At the PBE level, MoSn2 in P6222 shows a ΔH_f of 0.19 eV per atom.
According to MACE-MPA-0 (machine-learned potential), B2 FeRh has a polycrystalline shear modulus in the Voigt-Reuss-Hill approximation of 59.65 GPa, an E_VRH of 162.6 GPa, a C11 of 229.5 GPa, a C12 of 182.4 GPa, a C44 of 109.1 GPa and a ν_VRH of 0.363. When FeRh (Pm-3m) is measured, the Young's modulus is 170 GPa (measured Young's modulus).
According to PET-OMat-S (machine-learned potential), ordered Ga0.75Al0.25P in Amm2, orthorhombic ((001) in-plane biaxial strain of -1.5%) has a V/N of 20.5 Å³/atom.
At the r²SCAN level, AlB2-type VB2 (+1.6% uniaxial deformation along [1-100]) shows a lowest q = 0 optical phonon frequency ν_opt (minus sign if imaginary) of 445.5 cm-1.
According to Tersoff (force field), 21R-SiC (+3% uniaxial deformation along [0001]) has a V/N of 10.3 Å³/atom. When unstrained SiC (P3m1) is measured, the volume is 10.35 Å³/atom (diffraction).
According to LDA, rhombohedral Al4C3 in R-3m (-1.5% biaxial strain in the (0001) plane) has a V/N of 10.8 Å³/atom. In the lab, unstrained Al4C3 (R-3m) shows a volume of 11.42 Å³/atom (diffraction).
At the PBE level, Sr3SSe2 in P-6m2, hexagonal shows a mass per unit volume of 4.140 g/cm3, a mean NN distance of 3.100 Å, a unit cell dimension a of 4.333 Å, a lattice constant c of 22.34 Å and a mean Sr-site bond distance (CN = 6) of 3.119 Å.
According to PBE, AgCrTe2 in R3m, rhombohedral ((0001) in-plane biaxial strain of +3%, no out-of-plane cell relaxation) (remark: without LO-TO splitting) has a highest Γ-point phonon frequency of 200 cm-1.
According to PBEsol, ilmenite-type CaSnO3 (under an applied pressure of 9 GPa) has a unit cell dimension a of 5.436 Å, a lattice constant c of 14.74 Å, a mass per unit volume of 5.462 g/cm3, a mean NN distance of 2.071 Å, a min. O–1NN distance of 2.032 Å and a maximum distance from O to its first-shell neighbors of 2.376 Å. In the lab, CaSnO3 (R-3) at ambient pressure shows a = 5.487, c = 15.287 Å (diffraction). In the lab, CaSnO3 (perovskite type, Pnma) at ambient pressure shows a density of 5.572 g/cm³ (X-ray cell volume).
At the PET-OMat-S (machine-learned potential) level, Rb2AgInBr6 in Fm-3m (+2.4% biaxial strain in the (001) plane) shows a V/N of 35.4 Å³/atom.
According to LDA, rock-salt CdS in Fm-3m has a ΔE relative to the ZB phase of 28.72 meV per atom.
At the GLLB-SC level, NaInO2 in R-3m, rhombohedral ((0001) in-plane biaxial strain of +0.8%) (remark: doubtful) shows a directionally averaged hole effective mass (harmonic mean) of 1.972 m₀.